DFT results

compound  space group  system  functional  remark  theoretical band gap E_g [eV]  experimental value
InGaAl2P4  Pm  +1.5% [010] uniaxial strain  DFT (r2SCAN)  -  1.78  -
ReSeTe  Pm  -  DFT-LDA  -  0.00  -
Pb2ZrTiO6  Imm2  -  DFT (PBEsol)  doubtful: the cell's symmetry or starting geometry may have kept it from a lower structure  2.33  -
zincite (ZnO)  -  -  PBE+D3(BJ)  -  0.72  band gap 3.3 eV (adamantine, 300 K)
CoSnO3  R-3  -  DFT (PBE)  doubtful: the gap is so narrow that the bands may be crossed or inverted  0.03  -
InGaAsSb  P3m1  +4.5% shear strain between [0001] and [1-100]  optB88-vdW  doubtful: the gap is so narrow that the bands may be crossed or inverted  0.03  -
CdSnO2  P4mm  -  HSE06@PBE  -  1.01  -
cubic perovskite CsPbCl3  -  -  GW (G0W0 from PBE)  -  3.19  -
Ga5P4As  I-4  -  hybrid DFT (HSE06)  -  2.23  GaP0.8As0.2 (alloy, F-43m): band gap 2.06 eV (polycrystal, indirect, photovoltaic and luminescence)
Tl4Ga4S3Se5  P3m1  -  WC  -  0.00  -
Al3InSb4  P-43m  -  DFT (PBE)  -  0.78  -
ZrTiO4  Pnc2  -  DFT (PBE)  -  3.12  ZrTiO4 (alloy, Pbcn): band gap 3.65 eV (diffuse reflectance at room temperature)
ZnAlGaSe4  I-4  -  DFT (r2SCAN)  -  2.54  -
cubic SrTiO3  -  -0.8% [110] uniaxial strain  hybrid DFT (HSE06)  -  3.26  unstrained SrTiO3 (cubic perovskite, Pm-3m): band gap 3.2 eV
LiCl  P63mc  -  HSE06@PBE  -  7.30  LiCl (rock salt, Fm-3m): band gap 9.4 eV (mostly low-temperature values)
W2SSeTe2  P3m1  pressurized to 1 GPa  GW (G0W0 from PBE)  -  0.97  -
CdMnSe2  I41/amd  -  DFT (PBE)  -  0.00  -
RuIrO4  Cmmm  -  DFT (r2SCAN)  -  0.00  -
B2 AlRu  Pm-3m  -  optB88-vdW  -  0.00  band gap 0 eV (metallic, no gap)
NaBiTi2O6  R3  +0.8% [0001] uniaxial strain  hybrid DFT (HSE06)  -  4.08  unstrained Na0.5Bi0.5TiO3 (alloy, R3c): optical gap 3.03 eV (ceramic, UV-visible)
laffittite (AgHgAsS3)  -  (001) in-plane biaxial strain of +0.5%  PBE+D3  -  1.18  unstrained AgHgAsS3 (Cc): optical gap 1.9 eV (at an unstated temperature)
Ga8Se7S  Pm  -  r2SCAN+D3(BJ)  -  1.46  -
WMoSe4  P-6m2  -  DFT-LDA  -  0.77  Mo0.5W0.5Se2 (monolayer, P63/mmc): optical gap 1.57 eV (monolayer, 300 K, photoluminescence)
BiBr  C2/m  using the BiI cell parameters  r2SCAN+D3(BJ)  -  0.86  -